Simulation summary

PdPtS2 in #25 by HSEsol → calculated E_gap 1.01 eV
ordered SnS1.75Se0.25 in #8, uniaxially strained by -1% along [001] by PET-OMat-S+D3(BJ) (machine-learned potential) → V/N 23.1 Å3/atom
CrMnV2O8 in C2/m, +0.5% biaxial strain in the (001) plane by DFT (LDA) → electronic density of states near the Fermi level (within about 0.4 eV) 0.353 states/eV per atom, spin polarization near the Fermi level 33.80 %, largest atomic spin magnetic moment 3.331 μ_B, total energy per atom referenced to zero strain 0.382 meV per atom, mean in-plane stress σ∥ (positive = tensile) 1.237 GPa
YNbO4 in #115, external pressure of 2 GPa by DFT (PBEsol) → change in cell volume -1.105 %
ordered In0.5Al0.5As0.5Sb0.5 in #25 by DFT (PBE) (remark: doubtful: it includes the strain energy of another functional's geometry) → heat of formation -0.21 eV per atom
YCo4Ni2Ga6 in #71 by DFT (PBE) → largest atomic spin magnetic moment 0.120 μ_B
bcc Ta by AM05 → V/N 17.6 Å3/atom [experimental value: volume 18.01 Å³/atom (diffraction)]
CSi7 in #156 by WC → V/N 17.7 Å3/atom
MnCo6 in #63 by DFT (PBEsol) (remark: doubtful) → unit-cell edge length a 6.729 Å, unit cell dimension b 5.656 Å, lattice constant c 7.788 Å, volumetric mass density 9.155 g/cc, mean nearest-neighbour distance 2.258 Å
GaSn2 in #225, same cell size and shape as AgSn2 by DFT (PBE) (remark: doubtful) → electronic density of states near the Fermi level (within about 0.2 eV) 0.638 states/eV per atom, mean magnitude of the group velocity on the Fermi surface 10.05 10⁵ m/s
GeC3O8 in #5, ε_biax = +4.5% in the (001) plane by optB88-vdW → conduction-band effective mass 0.88 m0
Cd2SnO4 in #227 by DFT (r2SCAN) → calculated Eg^dir 0.759 eV
YPdGe in #216 by DFT (r2SCAN) → V/N 21.8 Å3/atom
Sn2PtS4Se2, 2D sheet, +1.6% in-plane biaxial strain by HSE06@PBE → E_vac − E_CBM 4.69 eV
Ge, external pressure of 8 GPa by PBE+D3(BJ) → calculated Eg^dir 0.762 eV
BaH2GeO4 in I-42d by DFT (PBEsol) → conduction-band effective mass 0.42 m0